Task: estimate the r²SCAN+rVV10 result for Sr4ON2 (C2/m).
Answer: cell volume per atom 21.6 A^3/atom

Task: estimate the r2SCAN result for CdYSb (P4/nmm).
Answer: cell volume per atom 27.4 A^3/atom

Task: estimate the r2SCAN result for BeFe2Si (I4/mmm).
Answer: cell volume per atom 9.9 A^3/atom

Task: estimate the r2SCAN result for ZrCs4Te3Se (Pnma).
Answer: cell volume per atom 49.8 A^3/atom

Task: estimate the r²SCAN+rVV10 result for In3SBr7 (P3m1).
Answer: cell volume per atom 29.1 A^3/atom

Task: estimate the r2SCAN result for CsInMo2O8 (P-3).
Answer: cell volume per atom 19.6 A^3/atom

Q: What does r²SCAN+rVV10 give for Na2O2 (P-6m2)?
A: The cell volume per atom is 12.1 A^3/atom.
When Na2O2 (P-62m) is measured, the volume is 12.40 Å³/atom (diffraction).

Q: What does r²SCAN+rVV10 give for KH4ClF4 (C2)?
A: The cell volume per atom is 12.4 A^3/atom.